{"formula": "La2TeSeS", "sg": "P2/m", "xc": "DSH", "calculated bandgap energy [eV]": 2.21}
{"formula": "CuAgHgSnS4", "sg": "I-4", "xc": "B3PW91", "calculated bandgap energy [eV]": 1.05}
{"formula": "2H-tin disulfide", "sg": "P-3m1", "case": "biaxial ε_∥ = -4.5%, (0001) plane", "xc": "HSE06+D3(BJ)", "calculated bandgap energy [eV]": 2.18, "experiment": "unstrained SnS2 (2H polytype, hexagonal layered, P-3m1): band gap = 2.25 eV (single crystal, 300 K, FTIR optical absorption)"}
{"formula": "CdLaYAl", "sg": "F-43m", "xc": "LDA", "calculated bandgap energy [eV]": 0.00}
{"formula": "GaCl2Br", "sg": "C2/m", "case": "pressure: 4.5 GPa", "xc": "r2SCAN", "calculated bandgap energy [eV]": 4.26}
{"formula": "HfSSe", "sg": "P3m1", "case": "+2% biaxial strain in the (0001) plane, other dimensions held", "xc": "SOGGA11", "calculated bandgap energy [eV]": 0.85}
{"formula": "Al3BP4", "sg": "R3m", "xc": "PBEsol", "calculated bandgap energy [eV]": 1.01}
{"formula": "SrSnSeO6", "sg": "P312", "case": "lattice fixed to that of SrSnTeO6", "xc": "PBE0-1/3", "calculated bandgap energy [eV]": 5.37}
{"formula": "GeSc2STe3", "sg": "R3m", "case": "+1% biaxial strain in the (0001) plane, other dimensions held", "xc": "HSE06", "calculated bandgap energy [eV]": 0.00}
{"formula": "ZnS (zinc sulfide)", "sg": "P3m1", "xc": "HSE06", "calculated bandgap energy [eV]": 3.32, "experiment": "ZnS (β (cubic)): band gap = 3.6 eV (direct)"}
{"formula": "FeZn5", "sg": "R32", "xc": "HSE06", "remark": "not the ground state", "calculated bandgap energy [eV]": 0.00}
{"formula": "Li2TaNbO6", "sg": "P1", "xc": "HSE06", "calculated bandgap energy [eV]": 5.38}
{"formula": "Sr2AlNbO6 (strontium aluminum niobate)", "sg": "I4/m", "case": "+2.4% uniaxial strain parallel to [110]", "xc": "DSH+SOC", "calculated bandgap energy [eV]": 5.69}
{"formula": "Mg3STe2", "sg": "P-3m1", "case": "+2% biaxial strain in the (10-10) plane, other dimensions held", "xc": "HSE06", "calculated bandgap energy [eV]": 0.96}
{"formula": "PtCl3I", "sg": "C2/m", "case": "+2.4% biaxial strain in the (001) plane, other dimensions held", "xc": "HSE06+D3(BJ)", "calculated bandgap energy [eV]": 1.25}
{"formula": "SrRu2GeAs", "sg": "I4mm", "case": "biaxial ε_∥ = +3%, (001) plane", "xc": "SCAN", "calculated bandgap energy [eV]": 0.00}
{"formula": "Ag3Al5", "sg": "Fmm2", "xc": "rVV10", "calculated bandgap energy [eV]": 0.00}
{"formula": "Zr4NiSn", "sg": "I422", "case": "lattice fixed to that of Zr4NiGe", "xc": "PBEsol+DMFT", "calculated bandgap energy [eV]": 0.00}
{"formula": "La3Al", "sg": "I4/mmm", "xc": "HSE06", "calculated bandgap energy [eV]": 0.00, "experiment": "La3Al (P63/mmc): band gap = 0 eV (a metal, no gap)"}
{"formula": "W2VSi2Ge", "sg": "Cmmm", "xc": "HSE06", "calculated bandgap energy [eV]": 0.00}
{"formula": "AlBNP", "sg": "Pmc21", "xc": "r2SCAN", "calculated bandgap energy [eV]": 1.10}
{"formula": "CsInBr3", "sg": "Imm2", "xc": "optB86b-vdW", "calculated bandgap energy [eV]": 2.57}
{"formula": "CdSnZn2Te4", "sg": "I-4", "case": "[001] axis strained by +1.5%, remaining dimensions unchanged", "xc": "HSE06", "calculated bandgap energy [eV]": 0.94}
{"formula": "Ga3BP4", "sg": "P-4m2", "xc": "TM", "calculated bandgap energy [eV]": 0.61}